Calculated properties

Task: estimate the r²SCAN result for RuMo₄Ni (P3m1, no. 156) (under 10 GPa).
Answer: V/N 14 Å^3/atom

Task: estimate the r²SCAN result for NaYbO2 (R-3m).
Answer: V/N 13 Å^3/atom

Task: estimate the PET-MAD-S 1.6 (machine-learned potential) result for La₄PSe₃ (I4/mmm, no. 139).
Answer: softest optical mode frequency at q = 0 (negative if unstable) 62.93 cm^-1

Q: What does rev-vdW-DF2 give for NO₂ (P2₁/c, no. 14)?
A: The V/N is 13 Å^3/atom.
Experiment gives it a volume of 13.54 Å³/atom (228 K, diffraction).

Q: What does PBE+U give for Ba₅V₄NiO₁₅ (Cmmm, no. 65)?
A: The highest spin magnetic moment among all atomic sites is 1.800 Bohr magnetons.

Q: What does TM give for CdCuTiSe4 (I-4)?
A: The V/N is 25 Å^3/atom.

Task: estimate the GGA-PBEsol result for Cu₂SnSe₂Te (Imm2, no. 44).
Answer: V/N 24 Å^3/atom

Q: What does GGA-PBEsol give for MgMnO₃ (Cmcm, no. 63) (in the unit cell of MgVO₃)?
A: The highest spin magnetic moment among all atomic sites is 2.523 Bohr magnetons.
Measurements on unstrained MgMnO3 (R-3) find an ordered moment of 2.527 μB (for Mn, 3 K, powder neutron diffraction).

Q: What does optB88-vdW+U+SOC give for Gd₂AgZn (P4/mmm, no. 123) (ε_biax = +2% in the (001) plane)?
A: The total magnetic moment per atom is 3.7 μ_B/atom.

Q: What does vdW-DF-C09 give for HfSnVS₆ (P312, no. 149)?
A: The total magnetic moment per atom is 0.1 μ_B/atom.

Task: estimate the GGA-PBEsol result for Na₃Cu₃P₂S₈ (P1, no. 1) (remark: doubtful).
Answer: m_h* (harmonic average over directions) 1.258 m₀

Task: estimate the rev-vdW-DF2 result for GeSb4S7 (P-3m1) (+1.5% biaxial strain in the (0001) plane, other dimensions held) (remark: doubtful).
Answer: m_h* (harmonic average over directions) 0.375 m₀